ZnBaRb2F6 in P2_1 by r2SCAN → density 4.46 g/cm^3, ΔE vs. competing phases 61 meV atom⁻¹, E_coh per atom 4.22 eV/atom
Ag2K2GeS4 in Fddd by PET-MAD corrected by r2SCAN, by classical dynamics (remark: an upper limit) → log₁₀ of the 600 K Ag self-diffusivity D* (defect-free lattice, may be an upper limit) -8.29 log₁₀ of cm²/s, log₁₀ Ag-ion conductivity (or upper bound) of the defect-free crystal at 600 K from MD with a DFT-corrected potential -3.87 S/cm
murashkoite (iron(III) phosphide), no spin by r2SCAN → computed Eg 0.00 eV
potassium hexafluorovanadate(V) in R-3m by HSE06 → computed Eg 4.84 eV
Ca3Ti2O7 in Cmc21 by r2SCAN → weighted surface energy of the Wulff shape 1.10 J/m^2, proportion of the equilibrium particle surface occupied by the dominant facet type 29 %, flatness of the crystal's equilibrium form 1.06
Si:As (20 nm, 4.6×10²⁰ cm⁻³) on Si:In (1×10¹⁸ cm⁻³) annealed for 0.035 s at 1200 °C by our DFT code (PBEsol) → dopant drive-in 3.54 nm, electrical sheet resistance 302 Ω/sq, junction steepness 0.492 nm/decade, active surface dopant concentration Ns 19.5 10¹⁹ cm⁻³
SnSe, doped with 10^18.5 cm⁻³ Na, grown at 300 °C with anion share 1 and 10^−2 bar of hydrogen, annealed at 250 °C by VASP (PBEsol with hybrid band edges) (remark: an upper limit) → log10 of the compensating charge concentration in cm⁻³ 12
Nb5Sn3Ge in P63/mcm by r2SCAN → enthalpy of formation -0.24 eV/atom
ScPS in Pnma by r2SCAN → net magnetization 0.00 Bohr magnetons per atom
PtYCa2Ge2 in Pnma by a learned potential, on a structure that the potential relaxed and DFT didn't → equilibrium volume V0 from ML force field relaxation only (no DFT relaxation) 24.36 A^3/atom, E_f (MLIP energy and geometry, not DFT-relaxed) -0.834 eV/atom, MLIP energy above competing phases (MLIP-relaxed structure, no DFT relaxation) 93 meV atom⁻¹
W2BiTlO8 in C2/c by r2SCAN → net magnetization 0.00 Bohr magnetons per atom
GaZnLi3S4 in Pc, element: Li, temperature: 600, vacancies: 2 by PET-MAD, by classical dynamics → log10 of the Li tracer diffusion coefficient (or its upper bound) at 600 K with 2% Li vacancies, from MD with a universal interatomic potential -5.52 cm²/s, log σ_ion (or upper bound) for Li from uMLIP MD at T = 600 K and 2% Li-site vacancy concentration -0.50 S/cm, activation energy for Li diffusion with 2% Li vacancies from MD with a universal potential 0.29 eV
MnBi2O6 in P312 by a learned potential, harmonic, on a structure that the potential relaxed and DFT didn't → lowest zone-center optical phonon frequency (MLIP, imaginary shown as negative) 92 cm-1, maximum phonon frequency at Γ from a machine-learned interatomic potential (no NAC) 615 cm-1, minimum phonon frequency over cell-doubling q-points with a machine-learned interatomic potential (negative values denote imaginary frequencies) 39 cm-1, frequency of the most unstable phonon mode with a machine-learned interatomic potential (negative, or 0 if all modes are stable) 0 cm-1, maximum phonon frequency (machine-learning potential) 647 cm-1, mean phonon frequency ⟨ω⟩ (MLIP) 337 cm-1
PtRa2 (331) surface in Fm-3m by r2SCAN+rVV10 → work function Φ 2.42 eV
GaAs: GaAs with 3 As added, in charge state −1, structure 72ad05 by our DFT code (PBEsol) → energy difference ΔE with respect to the starting configuration -0.04 eV
TlF in Pbcm by vdW-DF-cx → atomic volume 21.0 A^3/atom [measured: volume 21.68 Å³/atom (diffraction)]